Computed values

YScZnIn (No. 215) by DFT-HSE06 -> calculated VBM–CBM gap 0.00 eV
InCdSb (R3m) by DFT-r2SCAN -> average volume per atom 28.3 A^3/atom
MgHg3Te4 (No. 115) by DFT-r2SCAN -> Hill-averaged shear modulus G_H 13.70 GPa, Hill-averaged Young's modulus 36.82 GPa, C11 62.57 GPa, C12 22.51 GPa, C13 33.86 GPa
Y2AuCu (Fm-3m) by PET-MAD-S 1.6 (machine-learned potential) -> B_0 79 GPa
NaLiTa2O6 (No. 146), R3 ordering, 46% unlike pairs by SG4 -> energy measured from that of the R3 ordering with an unlike-pair fraction of 100% 20.64 meV per atom
NaBe2Zn2P3 (No. 166), R-3m ordering, 100% unlike pairs by DFT-HSE06 -> calculated VBM–CBM gap 0.78 eV
SrLaInO4 (No. 107) by DFT-HSE06 -> calculated VBM–CBM gap 4.26 eV
TiGeSe4O12 (P-1) by sX-LDA -> calculated VBM–CBM gap 4.38 eV
Ba8LaYSe10 (No. 75) by MACE-MPA-0 (machine-learned potential) -> B_0 39 GPa
Sc3CuAu (P2/m) by DFT-r2SCAN -> average distance from the Au site to its 11 nearest neighbors 2.940 Å
KAgCl3 (No. 15) by DFT-r2SCAN -> average volume per atom 27.7 A^3/atom
YCoIr4 (No. 65), pressurized to 2.5 GPa by DFT-r2SCAN -> lattice parameter a 5.305 Å, unit cell dimension b 8.684 Å, unit-cell edge length c 4.217 Å, crystallographic density D_x 15.67 g/cm³, average nearest-neighbour interatomic distance 2.574 Å, shortest Co nearest-neighbour distance 2.469 Å
La4Al2O (No. 139) by DFT-PBEsol -> average volume per atom 27.3 A^3/atom
HfPtS4 (No. 1), pressurized to 1.5 GPa by DFT (LDA) -> calculated minimum vertical band gap 0.743 eV
Rb4WO5 (No. 79), at the lattice parameters of Cs4WO5 by DD-PBE0 -> calculated minimum vertical band gap 5.363 eV
ZrTi2SnTe8 (P2) by r²SCAN+D3(BJ) -> formation energy per atom -0.68 eV/atom
Rh2Al2Si (No. 164) by DFT-PBEsol -> lowest zone-center optical phonon frequency (negative if imaginary) 191.6 cm⁻¹
CoMnF6 (No. 148) by DFT-r2SCAN -> maximum spin magnetic moment on a single atom 2.914 μB
tetragonal calcium titanate (No. 140), under uniaxial strain of -1.5% in the [110] direction by DFT-PBEsol -> average volume per atom 11.0 A^3/atom; vs experimental value: unstrained CaTiO3 (I4/mcm): volume 11.76 Å³/atom (298 K, diffraction)
C4H3OsO4P (No. 9), at the lattice parameters of C4H3FeO4P by HSE06+D3 -> calculated minimum vertical band gap 4.233 eV
Ta2WMo6 (No. 12), under uniaxial strain of -2% in the [001] direction by DFT-HSE06 -> average DOS within approximately ±0.2 eV of the Fermi level 0.382 states/eV per atom, strain energy 6.498 meV per atom, uniaxial stress (tension positive) -6.643 GPa
dichromium nitride (No. 136) by DFT (LDA) (remark: doubtful: it includes the strain energy of another functional's geometry) -> ΔE (vs. P-31m phase) 78.53 meV per atom
Ba3Ni2O6 (No. 139), biaxially strained by -2.4% in the (100) plane by DFT-HSE06 -> calculated VBM–CBM gap 0.00 eV
LaZnGa (No. 12) by DFT-r2SCAN -> minimum distance from Ga to any other atom 2.581 Å